| Formula | Space group | Method | Bulk modulus [GPa] | measured |
|---|---|---|---|---|
| tetragonal LaCuNiGe2 | P4/nmm, No. 129 | PBEsol | 117 | - |
| monoclinic CoCu7 | P21/m, No. 11 | PBEsol | 175 | - |
| hexagonal Ru4Rh3Ni | P-6m2, No. 187 | MACE-MPA-0 (machine-learned potential) | 300 | - |
| CsIBr2 | R-3m | MACE-MPA-0 (machine-learned potential) | 11 | - |
| orthorhombic BeCd4Te5 | Imm2, No. 44 | SevenNet-l3i5 (machine-learned potential) | 37 | - |
| Sc3RhGaAl2Sn2 | Amm2 | r2SCAN | 92 | - |
| rhombohedral CoPd3Se6 | R-3, No. 148 | HSE06 | 62 | - |
| tetragonal YTi2Ir2 | I4/mmm, No. 139 | PBEsol | 158 | - |
| tetragonal TaNb2Ge2 | P4/mbm, No. 127 | PET-OMAD-S (machine-learned potential) | 178 | - |
| hexagonal SrTe | P63/mmc, No. 194 | PBEsol | 35 | SrTe (Fm-3m): bulk modulus 40 GPa (powder, high-pressure X-ray diffraction) |
| YScFe2CGe2 | Cm | MACE-MPA-0 (machine-learned potential) | 109 | - |
| tetragonal CrPt2Al | P4/mmm, No. 123 | r2SCAN | 195 | - |
| monoclinic Ce2Ni2Al3Si5 | Cm, No. 8 | PET-OMat-S (machine-learned potential) | 98 | - |
| tetragonal MgAlFe2Ni4C2 | I4/mmm, No. 139 | SevenNet-l3i5 (machine-learned potential) | 180 | - |
| monoclinic Ca2Li8AsP3 | Pm, No. 6 | PET-OMat-S (machine-learned potential) | 43 | - |
| monoclinic Zn2In4Se5S3 | Pm, No. 6 | MACE-MPA-0+D3(BJ) (machine-learned potential) | 33 | - |